DFT results

When orthorhombic B1 Cl1 Se1 (space group Amm2, #38) (-1% strain applied along the [010] axis) is calculated with r2SCAN+rVV10, the energy relative to the unstrained cell is 0.191 meV/atom and the uniaxial stress, positive in tension is -0.165 GPa. We ran PET-OMat-S (machine-learned potential) on hexagonal C1 N5 Ti6 (space group P6̄m2, #187) and found that its formation energy is -1.25 eV per atom. When tetragonal Mo4 Nb3 Ti1 (space group P4/mmm, #123) is calculated with MACE-MPA-0 (machine-learned potential) (remark: without LO-TO splitting), the highest zone-center phonon is 261 cm⁻¹. When monoclinic H8 Pd1 Pt1 Sr2 (space group C2/m, #12) is calculated with DFT (PBEsol), the formation energy is -0.50 eV per atom. We ran DFT (r2SCAN) on wurtzite indium monophosphide and found that its volume is 25.7 Å³ per atom. In the lab, InP (F-43m) shows a volume of 25.27 Å³/atom (diffraction). When orthorhombic C1 N1 Nb1 Ta1 (space group Pmn2₁, #31) is calculated with MACE-MPA-0 (machine-learned potential), the shear modulus (Hill average) is 153.6 GPa, the Young's modulus (Hill average) is 396.1 GPa, the Poisson's ratio (Hill average) is 0.289, the longitudinal speed of sound in a polycrystal is 6.765 km/s, the transverse speed of sound in a polycrystal is 3.685 km/s and the elastic Debye temperature is 550.2 K. When rhombohedral Be3 S3 Se1 Zn1 (space group R3m, #160) is calculated with PET-MAD-S 1.6+D3(BJ) (machine-learned potential), the bulk modulus is 86 GPa. When monoclinic Al2 In2 N3 Sb1 (space group Cm, #8) is calculated with LAK (remark: doubtful: it includes the strain energy of another functional's geometry), the formation energy is -0.27 eV per atom. When tetragonal Cl2 H1 Rb1 (space group I4/mcm, #140) is calculated with DFT (LDA), the elastic constant C44 is 9.29 GPa, the highest zone-centre vibration of the computed cell is 1179 cm⁻¹, the Poisson's ratio (Hill average) is 0.297, the longitudinal speed of sound in a polycrystal is 3.477 km/s, the transverse speed of sound in a polycrystal is 1.869 km/s and the elastic Debye temperature is 216.2 K. We ran BLYP on trigonal Mg1 Pb1 Se3 Zn1 (space group P3m1, #156) and found that its volume is 31.5 Å³ per atom. We ran DFT (PBEsol) on orthorhombic Cu1 Rh2 Ti3 (space group Cmmm, #65) (remark: without LO-TO splitting) and found that its highest zone-center phonon is 263 cm⁻¹. We ran DFT (r2SCAN) on Sc3Pd2Au (space group P4/mmm) (on the lattice of Sc3Pd2Cu) and found that its computed band gap is 0.00 eV. When rhombohedral Ba1 Se1 Sr1 Te1 (space group R3m, #160) is calculated with DFT (r2SCAN), the hole mass (harmonic mean over directions) is 0.478 m_e. When cubic wolfram (space group Pm3̄n, #223) ((110) in-plane biaxial strain of -2.4%) is calculated with DFT (LDA), the density of states within about 0.2 eV of the Fermi level is 0.333 states/eV per atom, the energy relative to the unstrained cell is 31.25 meV/atom and the mean in-plane stress, positive in tension is -13.65 GPa. We ran AM05 on orthorhombic La1 Pd4 Zn1 (space group Cmmm, #65) (remark: doubtful: it includes the strain energy of another functional's geometry) and found that its formation energy is -0.69 eV per atom. When NaBrF2 (space group P63/mmc) is calculated with hybrid DFT (HSE06), the computed band gap is 3.18 eV.